Computed values

DFT-HSE06 gives Se_Te (site 3 of 4) in GeBi4Te7 (P-3m1, #164) (Se doping level: 3.57%) a calculated largest gap near E_F of 0.939 eV and a calculated energy separation between the highest filled and lowest empty states of 0.939 eV. When undoped GeBi4Te7 (P-3m1) is measured, the band gap is 0.21 eV (powder, temperature dependence of resistivity in the intrinsic region). DFT (LDA) gives a two-dimensional crystal of ScSbS3 (P21/m, #11) (1-layer slab) an average electron effective mass of 0.60 m₀.